Computed values

## Bi₂Te₂Se, 2D sheet, under -1% of biaxial strain in its plane
HSE06 results
electron affinity: 4.23 eV

## hcp Ni in P63/mmc, (0001) surface, 15.9 Å film
PBE results
remark: doubtful: it includes the strain energy of another functional's geometry
surface energy: 1.79 J/m²
measured: Ni (Fm-3m): mean surface energy 1.9 J/m² (at high temperature, weighted wire creep)

## (10-10) hexagonal zinc telluride surface in P6₃mc, #186, 15.1 Å film
PBE results
mean distance to the nearest neighbour: 2.636 Å
distance between the film's outermost nuclei: 13.03 Å
shortest distance between two atoms: 2.551 Å

## WMoS₃Se in Pm, #6, 2D sheet, 2 layers
PBE+rVV10L results
theoretical band gap: 1.05 eV

## (100) Al₃PAs₂ surface in I-4m2, #119, 6.0 Å film
HSE06@PBE results
theoretical smallest direct gap: 1.211 eV

## Pt₃CuAl₄ in R3, #146, substitutional germanium on the aluminum site (Ge_Al) (next to 1 Cu and 6 Pt), 1 in 16
PBEsol results
lattice constant a: 6.866 Å
lattice constant c: 8.372 Å
mean distance from the doped site to its 7 nearest neighbours: 2.613 Å
change in volume per atom: 0.444 %

## HfRu in Cmmm, neutral H interstitial, under -2% of biaxial strain in the (110) plane, 32-atom cell
PBEsol results
density of states within about 0.4 eV of the Fermi level: 0.300 states/eV per atom

## KEuAu2Al2 in Cm, (010) surface, 7.3 Å film
PBE results
magnetic moment: 1.19 μB per atom

## In2BiTe3 in P-3m1, (10-10) surface, 3.8 Å film
PBEsol results
work function: 4.51 eV

## (001) InAlO₃ surface in C2/m, #12, 17.6 Å film
PBE+D3(BJ) results
ionization energy: 6.28 eV

## ScGaN2 in R-3m, (10-10) surface, 3.6 Å film
LDA results
ionization energy: 4.79 eV

## YScInN₃ in P2/m, #10
LDA results
remark: doubtful
hole mass (harmonic mean over directions): 0.406 m_e

## Li₂₁AlGa₁₃ in R3, #146
PBEsol results
density of states within about 0.4 eV of the Fermi level: 0.180 states/eV per atom

## (11-20) NiAgAl₂ surface in R-3m, #166, 8.4 Å film
PBE results
work function: 4.28 eV

## Cu (copper), (001) facet, 16.3 Å film
PBE results
mean distance to the nearest neighbour: 2.560 Å
distance between the film's outermost nuclei: 14.52 Å
shortest distance between two atoms: 2.539 Å

## Mg₃Cd₂ZnO₆ in C2/m, #12
PBE results
density: 5.746 g/cm³
mean distance to the nearest neighbour: 2.140 Å
lattice constant a: 13.69 Å
lattice constant b: 3.143 Å
lattice constant c: 6.357 Å
β of the conventional cell: 104.0 °

## WIr₃O₈ in Cmmm, #65, substitutional phosphorus on the oxygen site (P_O) (site 1 of 3), 1 in 16
r²SCAN+rVV10 results
density of states within about 0.4 eV of the Fermi level: 0.380 states/eV per atom

## HgZn5Te6 in Cm, (010) surface, 6.5 Å film
PBEsol+D3 results
remark: doubtful: it includes the strain energy of another functional's geometry
surface energy: 0.52 J/m²

## (11-20) Ga₂AsSb surface in P3m1, #156, 8.4 Å film
r²SCAN+D3(BJ)-ATM results
ionization energy: 5.15 eV

## ZrTiO₄ (zirconium titanate) in Pmma, #51, (100) facet, 7.8 Å film
PBEsol results
mean distance to the nearest neighbour: 1.919 Å
distance between the film's outermost nuclei: 6.468 Å
shortest distance between two atoms: 1.783 Å

## Pb₂ZrTiO₆ (lead zirconate titanate 50/50) in Amm2, #38, (010) facet, 12.0 Å film
PBEsol results
surface energy: 0.82 J/m²

## RhIrO4 in Cmmm, neutral N interstitial, 24-atom cell, from the pure elements
PBE results
formation energy: 3.76 eV

## α-Al2O3 in R-3c, N substituting for O, 1 in 24
PBE results
net spin moment of the cell: 1 μB
largest spin moment on one atom: 0.512 μB

## NaI (sodium iodide) in R-3m, #166
PBEsol results
volume: 32.7 Å³ per atom
measured: NaI (Fm-3m): volume 33.90 Å³/atom (diffraction)

## TiSiO₄ (titanium orthosilicate) in F-43m, #216
LAK results
volume: 20.7 Å³ per atom

## Ba₂RuTaO₆ in Fm-3m, #225, substitutional germanium on the tantalum site (Ge_Ta), 1 in 4
PBEsol results
lattice constant a: 8.014 Å
mean distance from the doped site to its 6 nearest neighbours: 1.937 Å
change in volume per atom: -1.281 %

## CsCl (caesium chloride) in Pm-3m, #221, (110) facet, 8.4 Å film
HSE06@PBE results
electron affinity: 0.78 eV

## W₂MoS₅Se in Cm, #8, 2D sheet, 1 layer
rev-vdW-DF2 results
remark: doubtful: it includes the strain energy of another functional's geometry
formation energy: -0.88 eV per atom

## Al₃AsSb₂ in P3m1, #156, neutral aluminum interstitial (Alᵢ), 36-atom cell, from the pure elements
PBE results
remark: doubtful: it includes the strain energy of another functional's geometry
formation energy: 2.31 eV

## TaMo₃Se₈, substitutional antimony on the molybdenum site (Sb_Mo) (site 2 of 3) in a sheet, 1 in 9
PBEsol results
work function: 5.27 eV

## PdAu in R-3m, #166, neutral palladium-on-gold antisite defect (Pd_Au), under -0.5% of biaxial strain in the (0001) plane ({111} on the underlying cubic axes), 32-atom cell
PBE results
remark: doubtful
density of states within about 0.4 eV of the Fermi level: 0.683 states/eV per atom

## chalcopyrite lithium selenoindate in I-42d, #122, neutral indium monovacancy (V_In), 32-atom cell
PBE+D3 results
net spin moment of the cell: 0.914 μB
largest spin moment on one atom: 0.118 μB